Task: estimate the GGA-PBEsol result for Gadox (gadolinium oxysulphide).
Answer: calculated density 7.541 g/cm³, ⟨d$_{NN}$⟩ 2.403 Å, cell parameter a 3.820 Å, c-axis lattice parameter 6.596 Å and average of the 4 shortest interatomic distances from the Gd site 2.288 Å
As measured, it has a density of 7.34 g/cm³ and a = 3.853, c = 6.666 Å (293 K, diffraction).

Q: What does r2SCAN meta-GGA give for an atomically thin sheet of TiSnSe$_4$ (biaxial strain ε$_∥$ = +1.6%)?
A: The electron work function is 6.07 eV.